Calculated properties

| formula | symmetry | expt. | method | remark | result |
|---|---|---|---|---|---|
| MnNi | P4/mmm | - | PBE | in its own antiferromagnetic order | net magnetic moment 0.00 μB/atom |
| orthorhombic zinc silicon nitride | Pna2$_1$ | a = 5.246, b = 6.28, c = 5.022 Å (powder XRD, on the paper's own axes) | optB88-vdW | - | lattice constant a 5.271 Å; lattice constant b 6.293 Å; lattice constant c 5.064 Å |
| CsTmZnTe$_3$ | Cmcm | - | revPBE | 4f levels left out | computed band gap 1.51 eV |
| B2 LaMg | Pm-3m | formation enthalpy -24.3 kJ/mol (β-brass type, 292 K) | revPBE+D3 | - | formation energy -0.09 eV/atom |